PBE0@PBE predicts that ordered Sr0.5Ca0.5O [P-6m2, no. 187] (uniaxial strain ε = -1% along [1-100]) has a computed direct band gap of 5.773 eV.
In the lab, unstrained SiP2 (Pbam) shows an optical gap of 1.89 eV (300 K, optical absorption). PBE+D3(BJ) gives orthorhombic silicon diphosphide [Pbam, no. 55] ([010], [001] shear strain component = +4.5%) a computed direct band gap of 0.616 eV.
HSEsol gives GaAlBN3 [P3m1, no. 156] a computed direct band gap of 4.737 eV.
PBEsol predicts that Y2HfTiO7 [Cm, no. 8] (biaxially strained by -3% in the (010) plane, cell otherwise fixed) has a computed direct band gap of 4.306 eV.
GW (G₀W₀@PBE) predicts that AlBN2 [P3m1, no. 156] ([1-100], [11-20] shear strain component = +0.75%) has a computed direct band gap of 6.480 eV.
PBE0 predicts that ZrPtGe [F-43m, no. 216] (at p = 4 GPa) has a computed direct band gap of 3.254 eV.
HSE06 gives CdGaAlSe4 [I-4, no. 82] a computed direct band gap of 2.838 eV.
r2SCAN+D3(BJ) predicts that a sheet of InGaTe2 has a computed direct band gap of 1.775 eV.
In the lab, Ga2AlN3 (alloy, P63mc) shows a band gap of 4.09 eV (film, photoluminescence peak). PBEsol predicts that Ga2AlN3 [Cm, no. 8] ((100) in-plane biaxial strain of +3%) has a computed direct band gap of 2.077 eV.
PBE gives GaSc3N4 [P-6m2] a computed direct band gap of 1.206 eV.
r²SCAN gives ordered PbS0.25Se0.75 [Pmm2, no. 25] a computed direct band gap of 0.614 eV.
PBEsol gives CsBa2AsCl2 [P-6m2, no. 187] a computed direct band gap of 0.983 eV.